{"compound": "Ca2Cu", "space_group": "Pnma", "method": "rev-vdW-DF2", "V/N [A^3/atom]": 29.4}
{"compound": "orthorhombic Sr2Ge", "space_group": "Pnma", "method": "r²SCAN", "V/N [A^3/atom]": 33.7, "observed": "volume 33.67 Å³/atom (diffraction)"}
{"compound": "Rb2TiTe2Se", "space_group": "Cmc21", "method": "r²SCAN+rVV10", "V/N [A^3/atom]": 37.4}
{"compound": "InAl7N8", "space_group": "Cm", "method": "HSE06", "V/N [A^3/atom]": 10.9}
{"compound": "Heusler Pd2MnGe", "space_group": "Fm-3m", "method": "r²SCAN", "V/N [A^3/atom]": 14.8}
{"compound": "La2Ni3Ge", "space_group": "P-6m2", "method": "r²SCAN", "V/N [A^3/atom]": 20.1}
{"compound": "D03 LaMg3", "system": "no spin", "method": "r²SCAN+rVV10", "V/N [A^3/atom]": 26.1, "observed": "LaMg3 (Fm-3m): volume 26.29 Å³/atom (diffraction)"}
{"compound": "CaAl2O4", "space_group": "P21", "method": "r²SCAN", "V/N [A^3/atom]": 12.8, "observed": "CaAl2O4 (P21/c): volume 12.73 Å³/atom (diffraction)"}
{"compound": "Ti9O2N4", "space_group": "P-3c1", "method": "r²SCAN", "V/N [A^3/atom]": 11.1}
{"compound": "Ca2TaVO6", "space_group": "P21/m", "method": "r²SCAN+U", "V/N [A^3/atom]": 11.7}
{"compound": "Ti4CoBi2", "space_group": "I4/mcm", "method": "r²SCAN+rVV10", "V/N [A^3/atom]": 19.1}
{"compound": "Ag24NiP23S24", "space_group": "Cm", "method": "r²SCAN", "V/N [A^3/atom]": 20.7}
{"compound": "BaCu6As2", "space_group": "P4/mmm", "method": "r²SCAN", "V/N [A^3/atom]": 16.9}
{"compound": "Ti16MnC8As7", "space_group": "P-6m2", "method": "r²SCAN", "V/N [A^3/atom]": 13.3}
{"compound": "Sr2LaTa3O11", "space_group": "Immm", "method": "HSE06", "V/N [A^3/atom]": 14.3, "observed": "volume 13.71 Å³/atom (diffraction)"}
{"compound": "YCrGeO5", "space_group": "Pbam", "method": "HSE06", "V/N [A^3/atom]": 11.0}